crystal, symmetry, case, functional, remark, result, expt.
antifluorite sodium oxide, -, -, DFT-PBEsol, -, bulk elastic modulus 49 GPa, bulk modulus = 55.6 GPa (synchrotron powder X-ray diffraction in a diamond anvil cell)
Ag2Te2Se, C2/m, -, DFT-HSE06, -, mean atomic volume 26.3 Å³/atom, -
Ti2Mo2C3N, No. 65, -, PET-MAD-S 1.6 (machine-learned potential), without LO-TO splitting, highest phonon wavenumber at q = 0 (without LO–TO splitting) 730 cm-1, -
Cs2LiInCl6, No. 225, at 1 GPa, SCAN+rVV10, -, mean atomic volume 25.8 Å³/atom, Cs2LiInCl6 (R-3m) at ambient pressure: volume = 28.02 Å³/atom (diffraction)
TiS, P-6m2, +0.75% shear strain between [1-100] and [0001], DFT (LDA), -, wavenumber of the lowest-lying optical phonon at the Brillouin zone centre (negative if imaginary) 353.0 cm-1, -
Nb4Ta3Mo2, P-3m1, -, PET-OMAD-S (machine-learned potential), -, mean atomic volume 17.0 Å³/atom, -
CaCd3O4, No. 47, -, MACE-MPA-0 (machine-learned potential), -, bulk elastic modulus 112 GPa, -
Y2BiO2, No. 139, -, DFT (LDA), -, wavenumber of the lowest-lying optical phonon at the Brillouin zone centre (negative if imaginary) 64.12 cm-1, -
Hg2GeSiAs4, I-4, +2% uniaxial strain along [001], DFT-r2SCAN, -, wavenumber of the lowest-lying optical phonon at the Brillouin zone centre (negative if imaginary) 27.04 cm-1, -
CsRbMg2P2, No. 99, -, WC, -, calculated Eg (direct) 1.498 eV, -
Cu2SbPS8, C2, -, AK13, -, direction-averaged hole mass mh (harmonic mean) 2.597 mₑ, -
Lu2PbI2, R-3m, -1.5% biaxial strain in the (0001) plane, BEEF-vdW, doubtful: the gap is so narrow that the bands may be crossed or inverted, calculated Eg (direct) 0.628 eV, -
AgInC4N4, P-43m, -, DFT-r2SCAN, without LO-TO splitting, highest phonon wavenumber at q = 0 (without LO–TO splitting) 2276 cm-1, -
Mg2ZrPt4Ge, No. 123, -, SevenNet-0 (machine-learned potential), without LO-TO splitting, highest phonon wavenumber at q = 0 (without LO–TO splitting) 276 cm-1, -
L12 Fe3Pt, -, "(111) in-plane biaxial strain of +3%, no out-of-plane cell relaxation", MACE-MPA-0 (machine-learned potential), without LO-TO splitting, highest phonon wavenumber at q = 0 (without LO–TO splitting) 202 cm-1, -
Sr4SbAs, Cmcm, -, DFT-PBEsol, -, mean atomic volume 33.9 Å³/atom, -